## NiTi, film with its surfaces parallel to the (010) planes, about 10 Å thick, with Pd for the outermost Ni
PBEsol results
mean nearest-neighbour (NN) spacing: 2.474 Å
geometric thickness (center to center of the outermost atoms): 8.268 Å
substituent–host nearest-neighbor distance in the film: 2.488 Å

## HfZr2Ti3H6 (Pm)
PBE results
average volume per atom: 11.5 A^3/atom

## rubidium hexachlorotellurate(IV) (#225)
MACE-MPA-0 (machine-learned potential) results
E_f: -1.42 eV per atom
observed: formation enthalpy = -1237 kJ/mol (single crystal, 298 K)

## cubic indium(III) nitride
RPBE results
average volume per atom: 16.8 A^3/atom
observed: InN (P63mc): volume = 15.39 Å³/atom (diffraction)